DFT results

monticellite (calcium magnesium orthosilicate) (Pnma, No. 62) | r2SCANh | lattice constant a 11.076 Å | lattice constant b 6.353 Å | lattice constant c 4.804 Å [experiment: a = 11.11, b = 6.389, c = 4.828 Å (diffraction, on the paper's own axes)]
thio-LISICON Li₄GeS₄ | DFT (LDA) | lattice constant a 13.800 Å | lattice constant b 7.589 Å | lattice constant c 5.993 Å [experiment: a = 14.034, b = 7.755, c = 6.15 Å (diffraction, on the paper's own axes)]
mcconnellite (copper(I) chromite) | B3LYP | lattice constant a 3.017 Å | lattice constant c 17.160 Å [experiment: a = 2.97, c = 17.09 Å (3-layer polytype, powder)]
Cd₄P₂I₃ (Pbca, No. 61) | BEEF-vdW | lattice constant a 12.919 Å | lattice constant b 13.246 Å | lattice constant c 13.016 Å [experiment: a = 12.654, b = 12.89, c = 12.725 Å (diffraction, on the paper's own axes)]
dwornikite (NiSO₄·H₂O) | r2SCAN+rVV10 | lattice constant a 6.741 Å | lattice constant b 7.611 Å | lattice constant c 7.341 Å | cell angle β 117.33 degrees [experiment: a = 6.829, b = 7.605, c = 7.463 Å (monoclinic kieserite type (alpha), single crystal, 293 K, C2/c setting, single-crystal XRD, on the paper's own axes)]
Rb₂In₂(Te₄O₁₀)(TeO₃)₂ (P-1, No. 2) | r2SCAN+D3 | lattice constant a 5.766 Å | lattice constant b 7.574 Å | lattice constant c 11.151 Å | cell angle α 79.54 degrees | cell angle β 89.34 degrees | cell angle γ 70.25 degrees
K₂ZnSn₂Se₆ (P4/ncc, No. 130) | DFT-PBE | lattice constant a 8.458 Å | lattice constant c 19.880 Å [experiment: a = 8.151, c = 19.57 Å (293 K, diffraction)]
c-trizirconium tetranitride | rev-vdW-DF2 | lattice constant a 6.748 Å [experiment: a = 6.74 Å (cubic (c-Zr3N4))]
barium diazide (Ba(N₃)₂) (P2₁/m, No. 11) | HSE06+D3 | lattice constant a 5.433 Å | lattice constant b 4.334 Å | lattice constant c 9.604 Å | cell angle β 99.31 degrees [experiment: a = 5.448, b = 4.399, c = 9.613 Å (single crystal, single-crystal X-ray diffraction, on the paper's own axes)]
beta-lithium aluminide | vdW-DF2 | lattice constant a 6.398 Å [experiment: a = 6.38 Å (δ (B32))]
Heusler Co₂FeGe (Fm-3m, No. 225) | revTPSS | lattice constant a 5.660 Å [experiment: a = 5.738 Å]
orthorhombic NGO | optB86b-vdW | lattice constant a 5.563 Å | lattice constant b 7.750 Å | lattice constant c 5.442 Å [experiment: a = 5.498 Å (295 K, X-ray Bond method, on the paper's own axes)]
hexagonal PtSn | LAK | lattice constant a 4.210 Å | lattice constant c 5.565 Å [experiment: a = 4.103, c = 5.428 Å (NiAs type)]
Pb₂Nb₂O₃(SeO₃)₄ (C2/c, No. 15) | AM05 | lattice constant a 26.768 Å | lattice constant b 7.138 Å | lattice constant c 7.730 Å | cell angle β 94.23 degrees
diiron phosphide (Fe₂P) (P-62m, No. 189) | vdW-DF2 | lattice constant a 5.944 Å | lattice constant c 3.519 Å [experiment: a = 5.865, c = 3.456 Å (Fe2P type)]
TlTaS₃ (Pnma, No. 62) | BLYP | lattice constant a 9.843 Å | lattice constant b 3.605 Å | lattice constant c 15.376 Å [experiment: a = 9.228, b = 3.503, c = 14.209 Å (diffraction, on the paper's own axes)]
caesium silver bismuth chloride double perovskite (Fm-3m, No. 225) | optB86b-vdW | lattice constant a 10.748 Å [experiment: a = 10.777 Å (double perovskite)]
alpha-P4S3 (Pnma) | r2SCAN+rVV10 | lattice constant a 10.435 Å | lattice constant b 9.567 Å | lattice constant c 13.736 Å [experiment: a = 10.456, b = 9.548, c = 13.625 Å (diffraction, on the paper's own axes)]
PdCrO2 (R-3m) | MS2 | lattice constant a 2.912 Å | lattice constant c 18.139 Å [experiment: a = 2.923, c = 18.093 Å (delafossite, 300 K, hexagonal setting, synchrotron X-ray powder diffraction)]
Fe₃Al₂Si₄ (Cmcm, No. 63) | DFT-HSE06 | lattice constant a 3.588 Å | lattice constant b 12.097 Å | lattice constant c 9.953 Å [experiment: a = 3.669, b = 12.385, c = 10.147 Å (293 K, diffraction, on the paper's own axes)]
CsCl-type thallous chloride | BEEF-vdW | lattice constant a 3.961 Å [experiment: a = 3.842 Å (cubic, 298 K, asymmetric X-ray film method)]
CuSe₃Br (Pmna, No. 53) | AM05 | lattice constant a 14.275 Å | lattice constant b 4.990 Å | lattice constant c 7.431 Å [experiment: a = 14.363, b = 4.488, c = 7.696 Å (diffraction, on the paper's own axes)]
antimony sulfide bromide (SbSBr) (Pnma, No. 62) | DFT-PBEsol | lattice constant a 8.147 Å | lattice constant b 3.912 Å | lattice constant c 9.893 Å [experiment: a = 8.178, b = 3.934, c = 9.7 Å (diffraction, on the paper's own axes)]
NiWO4 (P2/c) | r2SCAN+U | lattice constant a 4.611 Å | lattice constant b 5.674 Å | lattice constant c 4.918 Å | cell angle β 89.97 degrees [experiment: a = 4.599, b = 5.664, c = 4.91 Å (powder X-ray diffraction, on the paper's own axes)]
orthorhombic gadolinium scandium oxide | r2SCANh | lattice constant a 5.741 Å | lattice constant b 7.933 Å | lattice constant c 5.473 Å [experiment: a = 5.745, b = 7.931, c = 5.481 Å (orthorhombic perovskite, Pnma setting, powder X-ray diffraction, on the paper's own axes)]
Mo2S3 (P21/m) | OFR2 | lattice constant a 6.095 Å | lattice constant b 3.185 Å | lattice constant c 8.612 Å | cell angle β 102.59 degrees
antifluorite rubidium sulphide (Fm-3m, No. 225) | DFT-PBEsol | lattice constant a 7.673 Å [experiment: a = 7.665 Å (fluorite or antifluorite type)]
Rb₅Li₆B₁₁O₂₂ (C2, No. 5) | DFT-PBE | lattice constant a 11.839 Å | lattice constant b 7.179 Å | lattice constant c 14.033 Å | cell angle β 107.91 degrees
orthorhombic germanium monoselenide | DFT-PBEsol | lattice constant a 10.700 Å | lattice constant b 3.850 Å | lattice constant c 4.279 Å [experiment: a = 10.84 Å (orthorhombic layered alpha phase, powder, Pnma setting, X-ray diffraction reference card, on the paper's own axes)]
MnPt (P4/mmm) | vdW-DF2 | lattice constant a 2.912 Å | lattice constant c 3.774 Å [experiment: a = 2.83, c = 3.665 Å (L1_0, primitive tetragonal cell)]
pyrite-type RuS2 (Pa-3) | rev-vdW-DF2 | lattice constant a 5.635 Å [experiment: a = 5.6 Å (pyrite, 298 K, X-ray diffraction)]
caesium nitrate (CsNO₃) (P3₁, No. 144) | DFT-PBE | lattice constant a 11.206 Å | lattice constant c 7.917 Å [experiment: a = 10.902, c = 7.74 Å (diffraction)]